First-principles data

## NaNCO (R3m)
vdW-DF-C09 results
volume: 14 A^3/atom
experimental value: volume = 13.93 Å³/atom (diffraction)

## tetragonal Rb₂BrF (No. 123)
revPBE results
volume: 36 A^3/atom

## rhombohedral BaSr₂Al₃Ge₃H₃ (No. 146)
DFT (PBEsol) results
static k value: 20

## ZrMoGe2 (R-3m)
DFT (PBEsol) results
ρ0λ within the basal plane: 13.03 10⁻¹⁶ Ω m²
ρ × λ parallel to the c axis: 30.29 10⁻¹⁶ Ω m²

## cubic InB₃P₄ (No. 215)
DFT (PBE) results
E_f: 0.1 eV per atom

## In2GaPAs2 (I-4m2)
DFT-LDA results
volume: 25 A^3/atom

## YGa2 (P6/mmm), +3.6% biaxial strain in the (0001) plane
DFT (PBEsol) results
volume: 20 A^3/atom
experimental value: unstrained YGa2 (P6/mmm): volume = 21.10 Å³/atom (diffraction)

## rhombohedral CaCN₂ (No. 166), at p = 2 GPa
DFT (PBEsol) results
volume: 14 A^3/atom
experimental value: CaCN2 (R-3m) at ambient pressure: volume = 14.54 Å³/atom (diffraction)

## TaNb2 (Fd-3m), on the lattice of TaV2
PET-MAD-S 1.6 (machine-learned potential) results
remark: without LO-TO splitting
highest-frequency Γ mode without LO–TO splitting: 503 cm^-1

## tetragonal ordered Ge₀.₁₂₅Si₀.₈₇₅ (No. 115)
DFT (PBEsol) results
volume: 20 A^3/atom

## hexagonal NbC (No. 194), at the lattice parameters of NbN
BLYP results
density of electronic states g(E) within roughly 0.2 eV on either side of the Fermi level: 0.598 states/eV per atom

## TiRhAl2 (P4/mmm)
DFT (PBEsol) results
unit-cell edge length a: 3.878 angstrom
unit-cell parameter c: 3.870 angstrom
ρ: 5.842 g/cm³
⟨dNN⟩: 2.739 angstrom